Calculated properties

formula  symmetry  case  functional  remark  computed band gap [eV]  expt.
tetragonal Bi$_{2}$OS$_{2}$  P4/nmm  -  r²SCAN  doubtful: the k-points may have missed a band edge, or a crossing of bands  1.18  optical gap = 0.99 eV (from a Tauc plot that assumes a direct transition, at an unstated temperature, by diffuse reflectance, on a powder)
PbTiO3  R3m  -  HSE03  -  3.45  -
tetragonal CaCoNiP$_{2}$ (100) surface  I$\bar{4}$m2  thickness t = 3.8 Å  PBEsol  -  0.00  -
orthorhombic GeHfO$_{4}$  Cmmm  -  HSE06@PBE  -  3.42  -
wurtzite TeZn  -  -  PBE0@PBE  -  2.98  TeZn (P63mc): band gap = 2.3 eV (nanostructure, micro-photoluminescence of single nanowires at room temperature)
monoclinic MoS$_{3}$Se$_{3}$W$_{2}$  Cm  two-dimensional crystal, layer number N = 1  HSE06@PBE  -  2.26  -
trigonal Al$_{2}$InP$_{3}$ (11$\bar{2}$0) surface  P3m1  thickness t = 4.0 Å  HSE06@PBE  -  2.86  -
monoclinic GeN$_{4}$SiZn$_{2}$  P2$_{1}$  -  r²SCAN  -  2.85  -